[SCAN] HfCo4Ge6 (space group I-42m, no. 121) (remark: doubtful: the average over energy may be far from the value at the Fermi level itself, and can even change the other way): average DOS within approximately ±0.4 eV of the Fermi level = 0.488 states/eV per atom
[DFT-HSE06] Y2Fe17 (space group R-3m, no. 166): average DOS within approximately ±0.4 eV of the Fermi level = 0.341 states/eV per atom, near-E_F spin polarization = -39.12 %, highest spin moment of any atom = 3.004 Bohr magnetons [observed: ordered moment 2.23 μB (for Fe, 10 K, neutron powder diffraction)]
[DFT-r2SCAN] Zr2CrWTa4C8 (space group P-1, no. 2), biaxially strained by +1.5% in the (001) plane: average DOS within approximately ±0.4 eV of the Fermi level = 0.308 states/eV per atom, near-E_F spin polarization = -0.29 %, highest spin moment of any atom = 2.446 Bohr magnetons, strain energy per atom = 9.697 meV per atom, half-trace of the in-plane stress tensor (compression negative) = 8.973 GPa
[DFT-PBEsol] VPbO2 (space group R-3m, no. 166), parallel (FM) spin order: average DOS within approximately ±0.4 eV of the Fermi level = 0.731 states/eV per atom, near-E_F spin polarization = 90.08 %, highest spin moment of any atom = 1.359 Bohr magnetons
[DFT-r2SCAN] Hf5TiRh8In2 (space group P2/m, no. 10), biaxially strained by -2.4% in the (100) plane: average DOS within approximately ±0.4 eV of the Fermi level = 0.624 states/eV per atom, strain energy per atom = 14.34 meV per atom, half-trace of the in-plane stress tensor (compression negative) = -5.156 GPa
[DFT-PBEsol] NpMn2Si2 (space group P4/mmm, no. 123): average DOS within approximately ±0.4 eV of the Fermi level = 1.653 states/eV per atom, near-E_F spin polarization = 3.44 %, highest spin moment of any atom = 3.258 Bohr magnetons
[DFT-PBEsol] TaNbWMo (space group F-43m, no. 216): average DOS within approximately ±0.4 eV of the Fermi level = 0.710 states/eV per atom
[r2SCAN+SOC] TiRuSi (space group Pnma), -3% biaxial strain in the (001) plane: average DOS within approximately ±0.4 eV of the Fermi level = 0.447 states/eV per atom
[r2SCAN+D3(BJ)] V2Pt2S6TeSe (space group P1), spins alternating (001) planes: average DOS within approximately ±0.4 eV of the Fermi level = 0.277 states/eV per atom, highest spin moment of any atom = 0.956 Bohr magnetons, relative energy vs. FM start = 70.32 meV per V atom
[DFT-r2SCAN] CoPt2Ni8 (space group C2/m, no. 12), +1% (010) biaxial strain, out-of-plane dimension fixed: average DOS within approximately ±0.4 eV of the Fermi level = 1.084 states/eV per atom, near-E_F spin polarization = -70.86 %, highest spin moment of any atom = 2.056 Bohr magnetons
[BEEF-vdW] Pt5Ti2Al7 (space group Cmmm): average DOS within approximately ±0.4 eV of the Fermi level = 0.470 states/eV per atom
[DFT-PBEsol] Li4CrFe3O8 (space group P2/m, no. 10), -2.4% (001) biaxial strain, out-of-plane dimension fixed: average DOS within approximately ±0.4 eV of the Fermi level = 0.523 states/eV per atom, near-E_F spin polarization = -47.39 %, highest spin moment of any atom = 2.528 Bohr magnetons